DFT-r2SCAN predicts that Au₂Ti₄SiC₂ [R3m] has a bulk modulus K of 164 GPa. DFT-r2SCAN predicts that Rh₂LaSi₂ (001) [I4/mmm] (differently terminated) has a work function Φ of 2.26 eV. DFT-r2SCAN gives Th₂P₂Te [Pnma] an average volume per atom of 26.9 Å3/atom. DFT-r2SCAN predicts that Al₂₄OsRe₂₃Si₂₄H [P1] (ISPIN = 1) has an average volume per atom of 13.4 Å3/atom. DFT-HSE06 predicts that ilmenite NbNaO₃ has a calculated minimum direct band gap of 5.66 eV and a calculated Eg^SOC of 5.66 eV. In experiments on NbNaO3 (Pbcm), the smallest direct gap is 4.45 eV (295 K, spectroscopic ellipsometry). In experiments on NbNaO3 (orthorhombic perovskite, Pbcm), the band gap is 3.45 eV. DFT-r2SCAN predicts that Ir₅ScAs (001) [P4/mmm] has a surface energy σ of 1.26 J/m^2. DFT-HSE06 predicts that ZnTiMoO6 [Pbcn] has a calculated minimum direct band gap of 3.94 eV, a calculated Eg^SOC of 3.94 eV and a ΔE vs. competing phases of 41 meV atom⁻¹. DFT-r2SCAN predicts that Sn₅As₆ [R-3m] (ISPIN = 1) has a calculated VBM–CBM gap of 0.00 eV. DFT-r2SCAN gives CsCl-type LiHg [Pm-3m] a G-modulus of 19 GPa and an elastic modulus of 48 GPa. DFT-HSE06 predicts that ZnCuAgGeS₄ [I-4] has a calculated VBM–CBM gap of 2.08 eV. r²SCAN+rVV10 gives chalcopyrite Ga₂SbAs a calculated VBM–CBM gap of 0.65 eV. In experiments on GaAs0.5Sb0.5 (alloy, F-43m), the band gap is 0.81 eV. r²SCAN+U predicts that K3MoO5 [C2/c] has a G-modulus of 15 GPa and an elastic modulus of 38 GPa. DFT-r2SCAN predicts that Be₄HgMg₃F₁₆ [P-4] has a theoretical density of 4.43 g/cc, a ΔE vs. competing phases of 77 meV atom⁻¹ and a cohesive energy Ec of 4.77 eV per atom. DD-r²SCANH with spin-orbit coupling gives chalcopyrite CaGeN₂ a calculated VBM–CBM gap of 4.67 eV. DFT-PBEsol gives Tl₂Nb₅Te₂ [P4/mmm] an average volume per atom of 22.1 Å3/atom. DFT-r2SCAN predicts that CsSbO₃ [R-3] has a net spin moment of 0.00 μB per atom. r²SCAN+rVV10 predicts that Pt₄CsGe₃ (001) [P4/mmm] has a work function Φ of 1.31 eV. DFT-HSE06 gives stannite ZnAg₂GeSe₄ a calculated VBM–CBM gap of 0.83 eV. derived from HSE06, and from the study of self-trapping (r²SCAN+rVV10, with the carrier's self-interaction removed), with any spin-orbit correction predicts that CsHS₄ [P1] has a calculated band gap (including any spin-orbit correction) minus the self-trapped hole level depth of 1.42 eV. DFT-r2SCAN predicts that V₁₂AuAg₁₁F₇₂ [P2/m] has a net spin moment of 0.00 μB per atom. DFT-r2SCAN gives IrOs2O6 [P42/mnm] (species: H2) an energy released on H₂ uptake of 1.60 eV per molecule and a relative mass taken up as H₂ in the first step of 0.68 %. DFT-HSE06 predicts that Lu₈Ca₃SrO₁₆ [Pmc2₁] has a calculated VBM–CBM gap of 5.33 eV. DFT-r2SCAN predicts that Gd3GeO5N [Cmc21] has a G-modulus of 65 GPa and an elastic modulus of 170 GPa. DFT-r2SCAN predicts that Al₃FeNbSc (11-20) [R-3m] has a work function Φ of 4.21 eV.